Formula; Space group; System; Method; Result; measured
germanium carbide; R3̄m; +2.4% biaxial strain in the (0001) plane, other dimensions held; DFT-PBEsol; theoretical energy band gap 0.65 eV; -
CuTlSe2; I-42d; -; DFT-PBEsol; ΔHf -0.21 eV atom⁻¹; formation enthalpy = -97.2 kJ/mol (298 K, EMF)
zinc-blende ZnS; F-43m; -; DFT (r2SCAN); cell volume per atom 19.6 A^3/atom; volume = 19.78 Å³/atom (diffraction)
ordered AlAs₀.₇₅P₀.₂₅; P4̄3m; -; GFN1-xTB (tight binding); cell volume per atom 21.5 A^3/atom; -